Calculated properties

Within r²SCAN+rVV10, the (102) surface plane of La$_{3}$RhBi in Pnma, no. 62 is found to have a surface energy per unit area of 0.9 J/m^2.

Within HSE06 hybrid DFT, Ca2V2O7 in C2/m is found to have an electronic contribution to the dielectric constant of 3.25, a wavenumber of the lowest optical phonon at the Γ point of 121 cm⁻¹ and a maximum phonon frequency ω$_{max}$ at Γ (with NAC) of 1011 cm⁻¹.

PrIrBr in P-3m1 (orbitals: Br Ir Pr) was studied in r²SCAN+rVV10 (remark: 4f levels left out), where its monolayer ionization potential equals 4.73 eV, its vacuum level offset ΔE$_{vac}$ between the two sides of an isolated layer equals 0.00 eV, its theoretical ΔE$_{g}$ (free-standing 1L − bulk) equals 0.00 eV, its energy of exfoliation equals 13.26 meV/Å² and its relative contribution of bromine s orbitals to the Fermi-level density of states of an unsupported layer equals 0.00 %.

Within r²SCAN+rVV10, ScHf2N3 in P-3m1 is found to have an elongation of the Wulff polyhedron of 1, a Wulff shape flatness of 1.01, a Wulff area fraction of the main facet family of 93 %, a weighted surface energy of the Wulff shape of 1.958 J/m^2, an energy of formation of a 5 nm nanocrystal of -1.916 eV/atom and a Wulff shape sphericity Ψ of 0.82.

Bi$_{2}$TeS$_{5}$ in Pmmn, no. 59 was studied in r²SCAN+rVV10, where its net magnetization equals 0.0 μB/atom.

Within r2SCAN meta-GGA, the (111) surface plane of TiFePt$_{2}$ in P4/mmm, no. 123 (slab: large) is found to have a DFT-r2SCAN adsorption energy of atomic hydrogen of -0.501 eV.

Fe on Ga's site in β-Ga2O3 in C2/m was studied in the study of a defect (r²SCAN, against HSE06's band edges), where its defect formation energy at mid-gap under the most favorable growth conditions equals 0.33 eV.

Ca$_{4}$RhZn$_{3}$ in Pmm2, no. 25 was studied in r2SCAN meta-GGA, where its net magnetization equals 0.0 μB/atom.

The (110) surface of Zr6Co7Al16 in Fm-3m (slab: large) was studied in r2SCAN meta-GGA, where its DFT-r2SCAN adsorption energy of atomic hydrogen equals -1.138 eV.

Within r2SCAN meta-GGA, the (11$\bar{1}$) surface plane of Zn$_{16}$Si$_{16}$CSb$_{31}$ in C2, no. 5 is found to have a surface energy per unit area of 0.6 J/m^2.

Within the study of a defect (r²SCAN, against HSE06's band edges), the H$_{i}$ defect in Zn$_{3}$BeS$_{4}$ in R3m, no. 160 is found to have a defect formation energy at mid-gap under the most favorable growth conditions of 2.01 eV.

Within r2SCAN meta-GGA, the (110) surface plane of Cu$_{7}$Be in Fm$\bar{3}$m, no. 225 is found to have a surface energy per unit area of 1.8 J/m^2.

The (130) surface of KNd2CuS4 in Cmcm was studied in r2SCAN meta-GGA (remark: 4f levels left out), where its VBM depth below vacuum equals 4.3 eV.

Hf2TcGa2 in Pbam, no. 55 was studied in r2SCAN meta-GGA, where its net magnetization equals 0.0 μB/atom.

SbTe in P$\bar{3}$m1, no. 164 was studied in r²SCAN+rVV10, where its bulk modulus equals 33 GPa.

Sc$_{2}$SiAs in Cmcm, no. 63 was studied in r2SCAN meta-GGA, where its bulk modulus equals 95 GPa.

orthorhombic lanthanum dititanate in Cmc2$_{1}$, no. 36 was studied in r2SCAN meta-GGA, where its E$_{f}$ equals -3.6 eV/atom.

Y$_{12}$In$_{11}$GaS$_{36}$ in Pm, no. 6 was studied in HSE06+D3, where its E$_{f}$ equals -1.5 eV/atom.

The N$_{O}$ defect in silica in Ibam, no. 72 was studied in the study of a defect (r²SCAN, against HSE06's band edges), where its defect formation energy at mid-gap under the most favorable growth conditions equals 2.33 eV.

ScIrAs in P$\bar{6}$2m, no. 189 was studied in r2SCAN meta-GGA, where its density equals 10.53 g/cm^3, its decomposition energy ΔE$_{d}$ (compound minus competing phases) equals 25 meV/atom, its E$_{coh}$ equals 5.74 eV/atom and its electronic DOS g(E$_{F}$) equals 0.53 per eV per atom.

Within HSE06 hybrid DFT, SbSiTe3 in R-3, no. 148 is found to have a theoretical E$_{g}$ of 0.7 eV. Measurements on SbSiTe3 (R-3) find a band gap of 0.6 eV (powder, optical absorption edge).

Ta$_{16}$GaC$_{8}$As$_{7}$ in P$\bar{6}$m2, no. 187 was studied in r2SCAN meta-GGA, where its net magnetization equals 0.0 μB/atom.

Within r²SCAN+rVV10, KNaO in P4/nmm, no. 129 is found to have a bulk modulus of 45 GPa.

Ag$_{5}$InSn in P2$_{1}$/m, no. 11 was studied in r2SCAN meta-GGA, where its average volume per atom equals 19 Å3/atom.